When ordered Sn₀.₅Ge₀.₅Se₂ (space group P-42c, No. 112) is calculated with DFT (r2SCAN), the cell volume per atom is 30 Å^3/atom. When Ta2Nb2AsSb3 (space group Pmm2) is calculated with DFT (PBEsol), the cell volume per atom is 20 Å^3/atom. We ran vdW-DF3-opt1 on Ca₂CuGa (space group Fm-3m, No. 225) and found that its formation energy is -0.3 eV atom⁻¹. We ran AM05 on ordered Mg₀.₅Cd₀.₅Sc₄Zr (space group I4/mmm, No. 139) (-0.8% biaxial strain in the (110) plane) and found that its D(E) averaged from about 0.4 eV below to about 0.4 eV above EF is 1.444 states/eV per atom. We ran DFT (LDA) on Rb₂MgI₂Cl₂ (space group I4/mmm, No. 139) and found that its one-third of the trace of the high-frequency dielectric tensor is 2.886, its static refractive index n(0) averaged over directions is 1.699 and its double refraction (ne − no) is -0.121. We ran DFT (PBEsol) on Rb2LiRhBr6 (space group P-3m1) and found that its lowest optical-branch frequency at the BZ center (negative for an imaginary mode) is 25.39 cm-1, its one-third of the trace of the high-frequency dielectric tensor is 3.786 and its static refractive index n(0) averaged over directions is 1.946. We ran r2SCAN+D4 on Al₃BN₄ (space group P-43m, No. 215) (at 1.5 GPa) and found that its lowest optical-branch frequency at the BZ center (negative for an imaginary mode) is 352.2 cm-1, its one-third of the trace of the high-frequency dielectric tensor is 4.469, its static refractive index n(0) averaged over directions is 2.114 and its double refraction (ne − no) is 0.000. We ran optB86b-vdW on TaNbC2 (space group R3m) and found that its cell volume per atom is 11 Å^3/atom. We ran DFT (PBEsol) on TiAgAl (space group P63/mmc) and found that its bulk modulus K is 122 GPa. We ran DFT (PBEsol) on Ag₂CuTaTe₄ (space group P-42m, No. 111) and found that its electron band mass is 0.95 m_e. When L10 CoPt is calculated with optB88-vdW, the D(E) averaged from about 0.2 eV below to about 0.2 eV above EF is 1.151 states/eV per atom, the average Fermi velocity is 3.795 10⁵ m/s, the spin polarization near the Fermi level is -63.58 % and the maximum site-projected spin moment is 1.838 μ_B. Experiment gives it an ordered moment of 1.7 μB (for Co, on a powder). We ran PET-OMAD-S (machine-learned potential) on In₂BAlAs₄ (space group R3m, No. 160) and found that its bulk modulus K is 66 GPa. When TiSi₂C₃ (space group P3m1, No. 156) is calculated with DFT (PBEsol), the lowest optical-branch frequency at the BZ center (negative for an imaginary mode) is 128.4 cm-1. We ran PET-OMAD-S (machine-learned potential) on Al5PAsSb3 (space group Imm2) (remark: without LO-TO splitting) and found that its maximum zone-center phonon frequency (no LO-TO splitting) is 387 cm-1. We ran hybrid DFT (HSE06) on GdGa₃O₆ (space group R3, No. 146) (+2.4% uniaxial strain along [0001], other dimensions held) (remark: without LO-TO splitting) and found that its maximum zone-center phonon frequency (no LO-TO splitting) is 676 cm-1. When InSe (space group I4/mmm) is calculated with HSE06+D3(BJ) (remark: doubtful: it includes the strain energy of another functional's geometry), the total-energy difference E − E_R3m is 14.80 meV atom⁻¹.